Computed values

Calculations on TiZrPb2O6 in #38 with MACE-MPA-0 (machine-learned potential) (remark: without LO-TO splitting) yield a maximum zone-center phonon frequency (no LO-TO splitting) of 786 1/cm. Measurements on GaP (F-43m) find a volume of 20.24 Å³/atom (diffraction). Calculations on rock salt GaP in #225 with PET-OMat-S (machine-learned potential) yield a volume per atom of 17.2 Å³ per atom. Calculations on Ca2Cs3Cl7 in #139 with MACE-MPA-0 (machine-learned potential) yield a heat of formation of -2.36 eV per atom. Calculations on zinc-blende FeN in F-43m (+1.6% uniaxial strain along [110], other dimensions held) with PET-OMat-S (machine-learned potential) yield a lowest q = 0 optical phonon frequency ν_opt (minus sign if imaginary) of 587.9 1/cm. Calculations on ZrAg2BaTe4 in #35 with PBE yield a polycrystalline transverse sound velocity of 1.252 km s⁻¹ and a ΘD (elastic) of 126.5 K. With PBE0, we obtain for TiZrSi2O8 in #143 a calculated band gap of 6.79 eV. Calculations on ThCr2Si2-type Pd2SrSb2 in #139 (-0.75% biaxial strain parallel to (001)) with PET-MAD-S 1.6 (machine-learned potential) yield a strain energy per atom of 0.700 meV per atom and a mean in-plane normal stress in the tension-positive convention of -0.626 GPa. With revPBE, we obtain for HfNbSi2 in #59 (remark: doubtful: it includes the strain energy of another functional's geometry) a heat of formation of -0.40 eV per atom.